formula & space group & case & lab value & theory & volume [Å³/atom] \\
\hline
ScInGa2N4 & P2/m & +1% uniaxial strain along [001] & - & r²SCAN & 10.8 \\
tetragonal PtAu & P4/nmm, No. 129 & superlattice with a 2 + 2 repeat & - & r²SCAN & 16.4 \\
rhombohedral In₂Te & R3̄m, No. 166 & under 4 GPa pressure & - & PBEsol & 26.8 \\
SbSeO & I4/mmm & - & - & r²SCAN+D3(BJ)-ATM & 19.0 \\
tetragonal TaHfMoRh & P4mm, No. 99 & - & - & PBEsol & 16.6 \\
monoclinic Mg₃Zn₂S₃Se₂ & Cm, No. 8 & - & - & r²SCAN+D4 & 22.5 \\
monoclinic As2Se3 & P21/c & -2% uniaxial strain along [001] & unstrained As2Se3 (P21/c): volume 25.62 Å³/atom (diffraction) & rVV10 & 26.6 \\
rhombohedral Ba₄N₂HBr & R3̄m, No. 166 & (0001) biaxial strain, ε = -0.75% & - & PET-OMat-S (machine-learned potential) & 27.2 \\